KTlO in C2/m, -2.4% uniaxial strain along [010]; DFT (PBEsol) (remark: without LO-TO splitting); highest phonon wavenumber at q = 0 (without LO–TO splitting) 361 cm⁻¹
VWAl in P3m1; MACE-MPA-0 (machine-learned potential) (remark: without LO-TO splitting); highest phonon wavenumber at q = 0 (without LO–TO splitting) 320 cm⁻¹
In6AlAs7 in R3m; r2SCAN meta-GGA; theoretical E<sub>g</sub> (direct) 0.304 eV
CdHg<sub>3</sub>S<sub>4</sub> in R3m, -2.4% axial strain in the [11-20] direction; r2SCAN meta-GGA; lattice parameter along the a axis 4.206 angstrom; lattice constant c 41.22 angstrom; crystal density 6.773 g/cm3; average nearest-neighbor distance 2.555 angstrom; shortest center-to-vertex distance in the S coordination polyhedron 2.546 angstrom; longest S bond length in the first coordination shell 2.569 angstrom
Co<sub>2</sub>B in I4/mcm; DFT (PBEsol); volume per atom 8 A^3/atom; vs observed: volume = 8.85 Å³/atom (diffraction)
La<sub>2</sub>AlSi<sub>2</sub> in Immm; DFT (PBEsol); lowest zone-center optical phonon frequency (negative if imaginary) 92.72 cm⁻¹
Pb<sub>2</sub>ZnSe<sub>2</sub>Te in I-4m2, same cell size and shape as Cd<sub>2</sub>ZnSe<sub>2</sub>Te; MS-B86bl; theoretical electronic band gap 0.0 eV
Hf<sub>5</sub>TaC<sub>6</sub> in C2/m; MVS; density of states within about 0.4 eV of the Fermi energy 0.137 states/eV per atom
Ti<sub>3</sub>IrPd<sub>2</sub>Ge<sub>2</sub>Si in Amm2; SevenNet-l3i5 (machine-learned potential) (remark: without LO-TO splitting); highest phonon wavenumber at q = 0 (without LO–TO splitting) 357 cm⁻¹
Fe<sub>4</sub>IrRhSi<sub>2</sub> in P-4m2; DFT (PBEsol); formation energy per atom -0.4 eV atom⁻¹
V<sub>3</sub>Fe<sub>4</sub> in I4/mmm; mBEEF (remark: doubtful); density of states within about 0.2 eV of the Fermi energy 0.470 states/eV per atom; spin polarisation in the vicinity of the Fermi level 4.61 %; maximum local spin moment 2.409 Bohr magnetons
Mn2CuIn in F-43m; LDA (VWN); density of states within about 0.2 eV of the Fermi energy 0.617 states/eV per atom; average Fermi velocity 2.565 10⁵ m/s; spin polarisation in the vicinity of the Fermi level -23.13 %; maximum local spin moment 3.056 Bohr magnetons
HfSn<sub>3</sub>S<sub>6</sub>Se<sub>2</sub> in P3m1, (10-10) in-plane biaxial strain of +3%, no out-of-plane cell relaxation; DFT-LDA; theoretical electronic band gap 0.3 eV
KTlBa<sub>2</sub>Br<sub>6</sub> in R3; HSE06 hybrid DFT; theoretical E<sub>g</sub> (direct) 5.245 eV; median of the energy distribution of optical transitions 8.992 eV
Hg3Mn3Se2Te4 in P3m1; DFT (PBEsol); formation energy per atom 0.0 eV atom⁻¹
SrSbVO<sub>5</sub> in P-1, (100) in-plane biaxial strain of -3%, no out-of-plane cell relaxation; DFT (PBEsol); hole effective mass (harmonic mean over directions) 1.643 m0; energy relative to the unstrained structure 9.526 meV atom⁻¹; mean in-plane stress (negative in compression) -3.312 GPa
Zn6SnSSe6 in R3m; DFT (PBEsol) (remark: without LO-TO splitting); highest phonon wavenumber at q = 0 (without LO–TO splitting) 301 cm⁻¹
Hg2CuTi-type Mn<sub>2</sub>CoGe, +1.2% axial strain in the [110] direction; MACE-MPA-0 (machine-learned potential); volume per atom 12 A^3/atom
Ce<sub>2</sub>NiRh<sub>5</sub>B<sub>2</sub> in I4/mmm; DFT (PBEsol); formation energy per atom -0.7 eV atom⁻¹
In<sub>2</sub>AlTeSe<sub>2</sub> in Cm; r2SCAN+D3(BJ); hole effective mass (harmonic mean over directions) 0.301 m0
Mg<sub>6</sub>S<sub>5</sub>Te in C2; DFT (PBEsol) (remark: doubtful); hole effective mass (harmonic mean over directions) 0.999 m0
ErZrCo<sub>2</sub> in Amm2; DFT (PBEsol) (remark: doubtful); crystal density 9.268 g/cm3
TaAgGa2 in P4/mmm; HSE06 hybrid DFT; density of states within about 0.2 eV of the Fermi energy 0.201 states/eV per atom; average Fermi velocity 8.346 10⁵ m/s
Fe<sub>3</sub>CoNi<sub>4</sub> in C2/m; MACE-MPA-0 (machine-learned potential); arithmetic mean of the Voigt and Reuss shear moduli 93.12 GPa; Young's modulus E in the Hill approximation 240.4 GPa; Poisson's ratio (Hill) 0.291; longitudinal sound speed in the polycrystalline material 6.114 km/s; transverse sound velocity v<sub>t</sub> of the polycrystalline aggregate 3.320 km/s; Debye temperature from elastic constants 491.0 K
ScZr<sub>2</sub>In<sub>3</sub> in Cmmm; r2SCAN meta-GGA; longest Sc bond length in the first coordination shell 3.166 angstrom
Co<sub>7</sub>Pd in P-6m2, +0.5% equibiaxial strain in (10-10); r2SCAN meta-GGA; net magnetic moment μ 1.6 μB/atom
C5H8F4N2O in C2/c, at 1 GPa; rVV10; theoretical E<sub>g</sub> (direct) 3.613 eV
MgLa3Ce3Sn in P-4m2; MS-PBEl; theoretical electronic band gap 0.0 eV
CrPt<sub>2</sub>Zn in P4/mmm; r2SCAN meta-GGA; volume per atom 14 A^3/atom
NiTaNb2W4 in C2/m, -3% biaxial strain in the (001) plane; WC; density of states within about 0.2 eV of the Fermi energy 0.772 states/eV per atom
NpTe<sub>2</sub> in P4/nmm; HISS; theoretical electronic band gap 0.0 eV
Ti5Co4Al in P4/mmm, -3% biaxial strain in the (110) plane; EAM (force field) (remark: doubtful: it relaxed to a cell whose proportions differ from the given one's by over 8%); energy relative to the unstrained structure 15.73 meV atom⁻¹; mean in-plane stress (negative in compression) -6.044 GPa